{"compound": "tetragonal MoNi₂Ti₃", "space_group": "P4/mmm", "system": "neutral titanium-on-nickel antisite (Ti_Ni), 24-atom cell, from the pure elements", "method": "DFT (r2SCAN)", "defect formation energy [eV]": 1.19}
{"compound": "rhombohedral AsBa₃", "space_group": "R3̄m", "system": "(112̄0) surface, 6.9 Å film", "method": "DFT-PBEsol", "calculated band gap [eV]": 0.00}
{"compound": "tetragonal PtRu₂Sc₃", "space_group": "P4/mmm", "system": "(101) surface, 12.2 Å film", "method": "DFT (r2SCAN)", "calculated band gap [eV]": 0.00}
{"compound": "Zr5CuSb3", "space_group": "P63/mcm", "system": "neutral Cu vacancy, 36-atom cell", "method": "DFT (r2SCAN)", "density of states within about 0.4 eV of the Fermi level [states/eV per atom]": 0.589}
{"compound": "VHfNbC3", "space_group": "P3m1", "system": "neutral V vacancy, 24-atom cell", "method": "optPBE-vdW", "remark": "doubtful: the average over energy may be far from the value at the Fermi level itself, and can even change the other way", "density of states within about 0.4 eV of the Fermi level [states/eV per atom]": 0.334}
{"compound": "FeMoNiPt", "system": "thin film exposing the (100) face, about 7 Å thick, with Ru for the outermost Fe", "method": "DFT-PBEsol", "mean distance to the nearest neighbour [Å]": 2.474, "height between the outermost atoms [Å]": 5.547, "distance from a replaced site to the nearest atom of the rest of the film [Å]": 2.429}
{"compound": "monoclinic La₂MgY", "space_group": "C2/m", "system": "(100) surface, 10.5 Å film", "method": "HISS", "remark": "doubtful", "density of states within about 0.2 eV of the Fermi level [states/eV per atom]": 1.000}
{"compound": "monoclinic C₂N₂NiS₂", "space_group": "C2/m", "experiment": "ordered moment = 1.75 μB (for Ni, at 1.5 K, by neutron diffraction, on a powder)", "method": "PBEsol+SOC", "largest spin moment on one atom [μB]": 1.287, "largest orbital moment on one atom, in size [μB]": 0.102}
{"compound": "YLu3W4N12", "space_group": "C2", "method": "optPBE-vdW", "mean electron mass [electron masses]": 1.36}
{"compound": "zinc-blende BeTe", "system": "rhodium-for-beryllium substitution (Rh_Be), 1 in 27", "method": "hybrid DFT (HSE06)", "net spin moment of the cell [μB]": 3, "largest spin moment on one atom [μB]": 1.444}
{"compound": "orthorhombic Ru₆SbTi₅", "space_group": "Immm", "system": "(001) surface, 19.6 Å film", "method": "r²SCAN+SOC", "density of states within about 0.2 eV of the Fermi level [states/eV per atom]": 0.493}
{"compound": "tetragonal HfPd₂Ti₃", "space_group": "P4mm", "system": "neutral hafnium-on-titanium antisite (Hf_Ti) (site 1 of 3), 24-atom cell, from the pure elements", "method": "PET-MAD-S 1.6 (machine-learned potential)", "defect formation energy [eV]": 0.10}